HSE06@PBE predicts that orthorhombic ordered Ba0.5Sr0.5ZrO3 [Cmmm] has a computed min. direct gap of 5.261 eV.
LAK predicts that monoclinic ordered Sn0.25Ge0.75S [Pm] (at the lattice parameters of SnGe3Se4) has a computed min. direct gap of 1.753 eV. In experiments on Sn0.25Ge0.75S (Pnma), the smallest direct gap is 1.43 eV (nanostructure, diffuse reflectance).
DFT (LDA) gives B1 lithium hydride (uniaxial [110] strain of -1.5%) a computed min. direct gap of 2.591 eV.
GLLB-SC gives monoclinic Al6As2PSb3 [Cm] a computed min. direct gap of 1.298 eV.
DFT (PBEsol) gives MgZn2Te3 [P3m1] (+1.6% biaxial strain in the (11-20) plane, other dimensions held) a computed min. direct gap of 1.109 eV.
hybrid DFT (HSE06) gives monoclinic TiSi2O6 [C2] a computed min. direct gap of 5.910 eV.
PBE0@PBE predicts that trigonal silver thioaluminate (AgAlS2) [P3m1] (uniaxial [1-100] strain of -1%) has a computed min. direct gap of 3.667 eV. In the lab, unstrained AgAlS2 (I-42d) shows a band gap of 3.13 eV (single crystal, room-temperature gap).
DFT (LDA) gives zinc-blende boron monophosphide [F-43m] a computed min. direct gap of 3.423 eV. In experiments on BP (F-43m), the smallest direct gap is 4.25 eV (film, photo- and electroreflectance).
PBE0@PBE gives B3PAsSb [P3m1] a computed min. direct gap of 2.895 eV.
PBE0@PBE gives BiSbS3 [R3m] a computed min. direct gap of 1.315 eV.
PBE+D3 gives Ca2PI [R-3m] a computed min. direct gap of 1.878 eV.
AM05 gives orthorhombic titanium orthosilicate (TiSiO4) [Cmmm] a computed min. direct gap of 1.091 eV.
HSE06@PBE gives monoclinic SiWO5 [Pm] (biaxial ε_∥ = +1%, (001) plane) a computed min. direct gap of 4.219 eV.
DFT (LDA) gives rhombohedral ordered Ga0.5Al0.5P0.5As0.5 [R3m] (biaxial ε_∥ = -0.5%, (11-20) plane) a computed min. direct gap of 1.307 eV.
DFT (PBEsol) gives an atomically thin sheet of boron antimonide (BSb) (+3.6% in-plane biaxial strain) a computed min. direct gap of 0.414 eV.
HSE06@PBE predicts that trigonal Li2Pb2Mg2O5 [P-3m1] (at the lattice parameters of Li2Ba2Mg2O5) has a computed min. direct gap of 1.824 eV.